Simulation summary

Task: estimate the HSE06 hybrid DFT result for substitutional manganese on the indium site (MnIn) in rhombohedral InGaZnO₄ (R3m) (1 in 7) (remark: doubtful).
Answer: calculated largest energy gap near the Fermi level 2.391 eV
As measured, undoped InGaZnO4 (R-3m) has a band gap of 3.5 eV (single crystal).

Task: estimate the DFT (PBEsol) result for a neutral oxygen vacancy (VO) (10-fold site) in rhombohedral SrPuO₄ (R3̄m) (24-atom cell) (remark: doubtful).
Answer: density of states N(E) averaged over approximately E_F ± 0.4 eV 0.618 states/eV per atom and spin polarisation in the vicinity of the Fermi level 100 %

Q: What does N12 give for the orthorhombic TiNbO₄(1 0 0) surface (Pmma) (7.8 Å film)?
A: The density of states N(E) averaged over approximately E_F ± 0.2 eV is 0.398 states/eV per atom, the spin polarisation in the vicinity of the Fermi level is 55.85 % and the largest local magnetic moment (spin contribution) is 0.674 μ_B.

Q: What does LAK give for the monoclinic AuSnAs(1 0 0) surface (C2) (10.0 Å film)?
A: The E_vac − E_F is 4.90 eV.

Task: estimate the r2SCAN meta-GGA result for a neutral Mo vacancy (site 4 of 5) in WMo5C3 (Cm) (36-atom cell).
Answer: mean outward relaxation of the nearest neighbours around the defect -0.048 Å and displacement d_max of the most displaced host atom 0.076 Å

Q: What does DFT-LDA give for neutral interstitial zinc (Znᵢ) in tetragonal MgLa₂Zn₃Al₄ (P4̄m2) (30-atom cell, from the pure elements) (remark: doubtful: it includes the strain energy of another functional's geometry)?
A: The defect formation enthalpy ΔH_f is 1.14 eV.

Task: estimate the HSE06 hybrid DFT result for a neutral tin vacancy (VSn) (site 1 of 2) in rhombohedral Au₄CuInSn₆ (R3) (24-atom cell).
Answer: density of states N(E) averaged over approximately E_F ± 0.4 eV 0.339 states/eV per atom

Task: estimate the rigid-ion Morse (force field) result for monoclinic ZrSi₂O₆ (C2/c).
Answer: bulk modulus B 127 GPa

Task: estimate the rVV10 result for substitutional platinum on the zirconium site (PtZr) in reidite (ZrSiO₄) (1 in 4).
Answer: calculated largest energy gap near the Fermi level 1.918 eV and calculated ε(lowest unoccupied) − ε(highest occupied) 1.918 eV
As measured, undoped ZrSiO4 (phase not stated) has a band gap of 6.5 eV (approximate).

Task: estimate the HSE06 hybrid DFT result for the (10-10) surface of NbV2 (P63/mmc) (13.1 Å film).
Answer: E_vac − E_F 3.87 eV

Q: What does PET-OMat-S (machine-learned potential) give for the tetragonal BaSr₂Fe₂O₆(1 0 1) surface (I4/mmm) (3.8 Å film) (remark: not the ground state)?
A: The γ_surf is 0.64 J/m².

Q: What does HSE06 hybrid DFT give for a neutral H interstitial in Sr2GeO4 (I4/mmm) (35-atom cell, from the pure elements) (remark: doubtful: it includes the strain energy of another functional's geometry)?
A: The defect formation enthalpy ΔH_f is 2.70 eV.

Q: What does HSE06 hybrid DFT give for Bi substituting for Sb in Sn2Sb2Te5 (P-3m1) (1 in 8) (remark: doubtful: it includes the strain energy of another functional's geometry)?
A: The substitution energy E_sub is -0.35 eV.

Task: estimate the BEEF-vdW result for neutral interstitial palladium (Pdᵢ) in rhombohedral Pd₃S₈ (R3̄) (33-atom cell, S-rich) (remark: doubtful: it includes the strain energy of another functional's geometry).
Answer: defect formation enthalpy ΔH_f 0.20 eV

Task: estimate the DFT (PBEsol) result for the orthorhombic Sr₂CaAu(0 1 0) surface (Pnma) (5.2 Å film).
Answer: density of states N(E) averaged over approximately E_F ± 0.2 eV 0.957 states/eV per atom

Task: estimate the rVV10 result for a (100)-oriented film of SrRhZn (about 9 Å thick (on the ordered crystal's own axes), with Ru for the outermost Rh).
Answer: density of states N(E) averaged over approximately E_F ± 0.2 eV 0.699 states/eV per atom, spin polarisation in the vicinity of the Fermi level 0.81 % and largest local magnetic moment (spin contribution) 0.560 μ_B

Q: What does DFT (PBEsol) give for the tetragonal ScTa₄Fe₅(1 0 1) surface (P4/mmm) (8.9 Å film)?
A: The density of states N(E) averaged over approximately E_F ± 0.2 eV is 0.935 states/eV per atom, the spin polarisation in the vicinity of the Fermi level is 16.08 % and the largest local magnetic moment (spin contribution) is 1.981 μ_B.

Task: estimate the HSEsol result for an atomically thin sheet of trigonal P (P3̄m1) (1 layer).
Answer: calculated electronic band gap 2.72 eV
As measured, P (black phosphorus, 2 layers, Cmce) has an optical gap of 1.09 eV (few layers, 2 layers, 300 K, photoluminescence).

Q: What does r2SCAN meta-GGA give for a neutral Zr-on-Ga antisite in Zr4GaSnC2 (P-6m2) (32-atom cell)?
A: The displacement d_max of the most displaced host atom is 0.187 Å.

Q: What does r2SCAN meta-GGA give for the (10-10) surface of InGaO2 (R-3m) (3.5 Å film)?
A: The nearest-neighbor distance averaged over all atoms is 1.979 Å, the film thickness t from the outermost nuclear positions is 4.446 Å and the minimum distance between any two atoms is 1.886 Å.

Task: estimate the SCAN+rVV10 result for substitutional arsenic on the nickel site (AsNi) in L10 NiPt (25% As).
Answer: density of states N(E) averaged over approximately E_F ± 0.4 eV 0.745 states/eV per atom, spin polarisation in the vicinity of the Fermi level -47.78 %, net μ_spin per cell 3.564 μ_B and largest local magnetic moment (spin contribution) 0.942 μ_B

Task: estimate the r2SCAN meta-GGA result for neutral antisite zirconium on the antimony sublattice (ZrSb) in trigonal Zr₆IrSb₂ (P31m) (27-atom cell).
Answer: mean outward relaxation of the nearest neighbours around the defect 0.051 Å and displacement d_max of the most displaced host atom 0.165 Å

Task: estimate the TM result for the orthorhombic TaFeGe(0 1 0) surface (Pnma) (3.8 Å film).
Answer: magnetic moment per atom 0.41 μ_B/atom

Task: estimate the PET-OMAD-S (machine-learned potential) result for substitutional hafnium on the iridium site (HfIr) in hexagonal Ca₅Ir₃O₁₂ (P6̄2m) (1 in 6).
Answer: substitution energy E_sub -7.33 eV